When a neutral lithium interstitial in wurtzite ZnS (periodic cell with 36 atoms) is calculated with PBE, the largest shift of a host atom is 0.139 Å. We ran PBE+D3(BJ) on a phosphorus atom occupying a sulfur lattice site (next to 3 Ta) in TaWS2Se2 (P3m1, trigonal) (25% P doping) and found that its lattice constant a is 3.290 Å, its lattice constant c is 12.36 Å, its mean distance from the doped site to its 3 nearest neighbours is 2.447 Å and its change in volume per atom is 0.211 %. When the (11-20) surface of HfZrTi2N4 (R-3m) (4.7 Å film) is calculated with PET-MAD-S 1.6 (machine-learned potential), the surface energy is 3.09 J/m². We ran r²SCAN on a (110) film of KHg2 (about 11 Å thick) and found that its computed band gap is 0.00 eV. When CdScInO4(11-20) surface (R3m, rhombohedral) (film 5.2 angstroms in thickness) is calculated with HSE06+D3(BJ), the ionization potential is 6.20 eV. When the (010) surface of TiMo3N2 (Imm2) (8.4 Å film) is calculated with PBEsol, the mean distance to the nearest neighbour is 2.044 Å, the distance between the film's outermost nuclei is 6.705 Å and the shortest distance between two atoms is 1.979 Å. We ran PBE on the (001) surface of CrB-type CaSi (Cmcm) (11.7 Å film) and found that its work function is 3.33 eV. We ran PBE on PtNiGeSi(100) surface (Pmn21, orthorhombic) (film 3.6 angstroms in thickness) and found that its work function is 4.81 eV. When a neutral Cd vacancy in Cd2SnO4 (Fd-3m) (28-atom cell, from the pure elements) is calculated with PBE (remark: doubtful: it includes the strain energy of another functional's geometry), the defect formation energy is 5.10 eV. We ran PBE on K2NiF4-type Sr2FeO4(001) surface (film 6.2 angstroms in thickness) and found that its net moment is 0.48 μB per atom. We ran PBEsol on a neutral fluorine vacancy defect (next to 1 Mn and 2 Ni) in MnNiF4 (Cmmm, orthorhombic) (periodic cell with 24 atoms) (remark: doubtful) and found that its computed widest gap near the Fermi level is 0.466 eV. We ran PBE+D3(BJ) on a sheet of TaPtAs2Br2 (Pm) (2 layers) and found that its cleavage energy is 0.49 J/m². We ran PBE+D3 on a selenium atom occupying a chlorine lattice site in Cd2PCl (R3m, rhombohedral) (+2.4% biaxial strain in the (0001) plane (indexed on the ordered cell), 1 in 7) and found that its substitution energy is 0.25 eV. When BN (F-43m, cubic) is calculated with PBE, the volume is 6.0 Å³ per atom. In experiments on BN (F-43m), the volume is 5.91 Å³/atom (diffraction). When V3Si4As2(001) surface (C222, orthorhombic) (film 6.4 angstroms in thickness) is calculated with LDA (remark: doubtful: it includes the strain energy of another functional's geometry), the surface energy is 2.23 J/m². When InGaSSe (R3m, rhombohedral) is calculated with PBE+D3(BJ), the mean electron mass is 0.13 electron masses.